crystal & space group & case & method & remark & result & measured \\
\hline
Ca$_4$MgTe$_5$ & #166 & - & DFT (PBEsol) & - & average electron effective mass 0.37 m_e & - \\
Ta2O5 & Cmmm & at 1.5 GPa & DFT (PBEsol) & - & B$_0$ 237 GPa & - \\
Fe$_2$GdSi$_2$ & #139 & - & SevenNet-l3i5 (machine-learned potential) & - & V/N 15.2 A^3/atom & - \\
As$_3$Cu$_2$PY$_2$Zn$_2$ & #8 & -2% biaxial strain in the (001) plane & PET-OMAD-S (machine-learned potential) & - & V/N 18.2 A^3/atom & - \\
Al$_8$NiPt$_3$ & #221 & - & HSE06 hybrid DFT & - & density of states within about 0.4 eV of the Fermi energy 0.347 states/eV per atom; shear modulus (VRH average) 45.44 GPa; Young's modulus (Voigt–Reuss–Hill average) 122.5 GPa; ω$_{max}$(Γ) of the simulation cell 334.3 cm-1; energy relative to the composition-weighted average of PtAl$_2$ and NiAl$_2$ in their Fm$\bar{3}$m forms 4.937 meV per atom; ν$_H$ 0.348 & - \\
O$_{16}$Se$_3$Te$_5$ & #6 & - & HSE06+D3(BJ) & doubtful: the cell isn't fully relaxed & harmonic mean of the directional hole effective masses 1.101 m_e; ω$_{max}$(Γ) of the simulation cell 921.4 cm-1; energy relative to the composition-weighted average of SeO$_2$ and TeO$_2$ in their P42/mbc forms -7.177 meV per atom & - \\
AgAsSr$_4$ & #10 & on the lattice of Ba4AgAs & rVV10 & - & mean nearest-neighbor separation 3.204 Å; avg. NN distance at the Sr site (3 neighbors) 3.254 Å & - \\
Ag$_3$AlB$_8$ & #191 & - & MS-B86bl & - & density of states within about 0.4 eV of the Fermi energy 0.223 states/eV per atom & - \\
AgPdAl2 & Fm-3m & - & DFT-LDA & - & formation energy -0.52 eV/atom & - \\
BeCdGeOS$_3$ & #1 & - & r2SCAN meta-GGA & - & unit-cell edge length a 5.249 Å; b-axis lattice constant 5.531 Å; c lattice constant 5.782 Å; density 3.875 g/cc; mean nearest-neighbor separation 1.949 Å; d$_{min}$(Be–first shell) 1.574 Å & - \\
BCuHgTe$_4$Zn & #82 & - & AM05+U & - & average electron effective mass 0.07 m_e & - \\
Hf$_2$InMo & #123 & at 6 GPa & WC & - & density of states within about 0.2 eV of the Fermi energy 0.547 states/eV per atom; mean Fermi speed 4.412 10⁵ m/s & - \\
BrI$_2$Lu & #11 & -0.75% biaxial strain in the (010) plane & HSE06+D3(BJ) & - & softest optical mode frequency at q = 0 (negative if unstable) 40.83 cm-1 & - \\
CO2 & Pnma & at 3 GPa & rVV10 & - & V/N 11.9 A^3/atom & CO2 (Pa-3) at ambient pressure: volume = 14.82 Å³/atom (150 K, diffraction) \\
TiMo2TaSi4 & Pmm2 & -3% uniaxial strain along [010] & DFT (PBEsol) & - & V/N 14.6 A^3/atom & - \\
wurtzite cadmium(II) sulfide & - & -2% uniaxial strain along [0001] & HSE06 hybrid DFT & - & theoretical band-gap energy 2.23 eV & unstrained CdS (wurtzite, P63mc): band gap = 2.5 eV \\